zinc-blende MgO by r2SCAN+D3(BJ) -> formation energy -2.85 eV per atom; vs experiment: MgO (Fm-3m): formation enthalpy = -601.7 kJ/mol (298 K, Kubaschewski thermochemical tables)
In4YAl3N8 [Cm] by PET-MAD-S 1.6 (machine-learned potential) -> shear modulus (Hill average) 65.67 GPa, Young's modulus (Hill average) 172.6 GPa, Poisson's ratio (Hill average) 0.314, longitudinal speed of sound in a polycrystal 6.566 km/s, transverse speed of sound in a polycrystal 3.419 km/s, elastic Debye temperature 476.1 K
Pb8SSe7 [Amm2] by GFN1-xTB (tight binding) (remark: without LO-TO splitting) -> highest zone-center phonon 224 cm⁻¹
trigonal ordered Cd0.5Zn0.5O [P3m1, no. 156], -1.5% (0001) biaxial strain by DFT-PBEsol -> volume 13.7 Å³ per atom
La2CoNi7Zn2 [P-6m2], +3% biaxial strain in the (0001) plane, other dimensions held by DFT-r2SCAN -> calculated band gap 0.00 eV
tetragonal Hf1 O8 Si2 Zr1 [I-4m2, no. 119], [100] axis strained uniaxially by -1.2% by DFT-PBE -> volume 11.0 Å³ per atom
tetragonal Cl4 Na2 Ni1 [I4_1/amd, no. 141], spin polarization neglected by DFT-r2SCAN -> volume 21.0 Å³ per atom
SnSiO4 [P21] by DFT-PBE (remark: doubtful) -> hole mass (harmonic mean over directions) 4.521 m_e